Within PBE, MnCr₄Si₃ (No. 140) is found to have an average volume per atom of 12.2 A^3/atom. NiB (No. 62) was studied in LAK, where its DOS at EF equals 0.354 states/eV per atom. TaLiO₃ (No. 63) was studied in PBEsol, where its average volume per atom equals 14.0 A^3/atom. Experimentally, TaLiO3 (R3c) has a volume of 10.56 Å³/atom (diffraction). TiCl₄ (No. 13) was studied in PBE+D3(BJ) (remark: without LO-TO splitting), where its ω_max(Γ) equals 442 cm⁻¹. BaCd2P2 (P-3m1) was studied in PBEsol, where its second-order elastic constant C33 equals 99.94 GPa, its second-order elastic constant C44 equals 31.33 GPa, its Hill-averaged Poisson ratio equals 0.250, its polycrystalline longitudinal sound velocity equals 4.287 km/s, its speed of sound (shear waves, polycrystal) equals 2.475 km/s and its Debye characteristic temperature from elastic data equals 281.0 K. Within TPSS, ordered Mg₀.₇₅Zn₀.₂₅Te (No. 215) ((111) biaxial strain, ε = +1%) is found to have a calculated bandgap of 1.96 eV. Within r2SCAN, Ag₂Se (No. 19) ((001) biaxial strain, ε = -1.5%) is found to have a unit cell dimension a of 4.383 Å, a lattice parameter b of 6.962 Å, a c of 7.880 Å, a ρ_calc of 8.142 g/cm³, an average nearest-neighbor distance of 2.656 Å and a distance from silver to the closest atom in its first coordination shell of 2.645 Å. Experiment gives Ag2Se (P212121) a = 4.333, b = 7.062, c = 7.764 Å (diffraction, on the paper's own axes). Experiment gives unstrained Ag2Se (α, orthorhombic, P212121) a density of 8.24 g/cm³ (X-ray). RhRu (No. 10) was studied in PBE, where its distance from rhodium to the closest atom in its first coordination shell equals 2.651 Å and its distance from Rh to its farthest first-shell neighbor equals 2.755 Å. Within LDA, GaTlSeTe (No. 6) is found to have a ΔE relative to the Fmmm configuration of -1.278 meV atom⁻¹. Within WC, ordered AlP₀.₈₇₅Sb₀.₁₂₅ (No. 8) (remark: doubtful) is found to have an average electron effective mass of 0.33 m0. Within PBE0@PBE, YAgCs₂Cl₆ (No. 225) is found to have a calculated direct gap Eg,dir of 6.756 eV. Within MS2, CuZr₃ (No. 221) (uniaxial strain ε = -1.5% along [111]) is found to have an average volume per atom of 19.5 A^3/atom. Within PBE0, double perovskite WMgSr₂O₆ (No. 87) ((001) biaxial strain, ε = -1%) is found to have a calculated bandgap of 5.16 eV. Measurements on unstrained WMgSr2O6 (I4/m) find an optical gap of 3.6 eV (onset of absorption, approximate). Within LDA, MoTiCrN₃ (No. 156) (constrained to the CrTiZrN₃ lattice) is found to have a D(E) averaged from about 0.2 eV below to about 0.2 eV above EF of 0.515 states/eV per atom, a DOS spin polarization near EF of -7.83 % and a maximum local spin moment of 2.566 μB. Within PET-OMat-S (machine-learned potential), Ti₄CN₃ (No. 12) (uniaxial strain ε = +1.6% along [100]) is found to have an average volume per atom of 9.8 A^3/atom. CuZrHf (No. 107) was studied in r2SCAN, where its E_form equals -0.15 eV/atom. ZnCd2Hg3S3Te3 (Cm) (+1% biaxial strain in the (001) plane) was studied in PBEsol, where its energy difference ΔE with respect to the unstrained lattice equals 1.583 meV atom⁻¹ and its half-trace of the in-plane stress tensor (compression negative) equals 0.866 GPa. MoTaN2 (P63/mmc) was studied in PBEsol, where its calculated bandgap equals 0.00 eV. A sheet of Pt3SeS5 (+0.75% biaxial strain in its plane) was studied in GFN1-xTB (tight binding), where its calculated bandgap equals 1.38 eV. PtRu (No. 166) ((0001) biaxial strain, ε = +1%) was studied in r2SCAN, where its calculated bandgap equals 0.00 eV. SnGe₁₀Si (No. 6) was studied in LDA, where its calculated bandgap equals 0.00 eV. Within PET-MAD-S 1.6 (machine-learned potential), Nb₄HfC₂N₃ (No. 166) is found to have an average volume per atom of 11.2 A^3/atom. ordered Mg₀.₅Zn₀.₅Te (No. 160) (at p = 0.5 GPa) was studied in PBEsol, where its average volume per atom equals 30.2 A^3/atom. ordered Sc₂Se₁.₅Te₁.₅ (No. 10) was studied in PBE+D3(BJ), where its average volume per atom equals 25.8 A^3/atom. ordered MnS₀.₅Se₀.₅ (No. 156) ((101̄0) biaxial strain, ε = +1.6%) was studied in WC (remark: not the ground state), where its mean Fermi speed equals 1.657 10⁵ m/s and its maximum local spin moment equals 4.264 μB. Within PW91, ordered In₀.₅Ga₀.₅P (No. 123) (remark: doubtful) is found to have a mean Fermi speed of 9.638 10⁵ m/s. Within GFN1-xTB (tight binding), W3NbS8 (P-6m2) is found to have an average volume per atom of 16.9 A^3/atom. Within PBEsol, TaNbO5 (Pm) (+2% biaxial strain in the (001) plane) is found to have a distance from Ta to its farthest first-shell neighbor of 2.137 Å and a strain along the (001) plane normal of -1.231 %. Within SevenNet-0 (machine-learned potential), MgPb₃O₄ (No. 123) is found to have an E_form of -1.31 eV/atom. Within mBJ, AgScPt3O8 (R3m) is found to have a calculated direct gap Eg,dir of 1.645 eV. Within PET-OMat-S (machine-learned potential), phenacite-type Ge₃N₄ ((0001) biaxial strain, ε = -1%) is found to have an average volume per atom of 12.5 A^3/atom. MoReO₆ (No. 65) was studied in r2SCAN, where its D(E) averaged from about 0.4 eV below to about 0.4 eV above EF equals 0.209 states/eV per atom.